Computed values

rhombohedral Sc4In3N7 in #166, R-3m order with 43% unlike pairs by PW91 (remark: doubtful: it includes the strain energy of another functional's geometry) → energy relative to the R3m order 10.41 meV/atom
monoclinic dicopper tin trisulfide by PBE → lattice constant a 6.709 Å, lattice constant b 11.62 Å, lattice constant c 6.740 Å, density 4.592 g/cm³, mean distance to the nearest neighbour 2.337 Å, β of the conventional cell 109.7 °; vs expt.: a = 6.65, b = 11.53, c = 6.66 Å (powder, on the paper's own axes), density 4.708 g/cm³ (monoclinic, single crystal, X-ray density)
orthorhombic Pt8Ge3Si in #25 by PBEsol → volume 15.2 Å³ per atom
Hf2InC MAX phase in P63/mmc by LAK → volume 18.1 Å³ per atom
trigonal PdInSn2 in #164 by PBEsol → volume 23.5 Å³ per atom
tetragonal Ti2CoCu in #123 by PBEsol → formation energy -0.22 eV per atom
monoclinic AlGaNAs in #6 by PBE → density 4.498 g/cm³, mean distance to the nearest neighbour 2.083 Å, lattice constant a 6.598 Å, lattice constant b 3.587 Å, lattice constant c 11.79 Å, β of the conventional cell 100.9 °
orthorhombic disodium molybdate in #63 by optB88-vdW (remark: doubtful) → hole mass (harmonic mean over directions) 4.091 m_e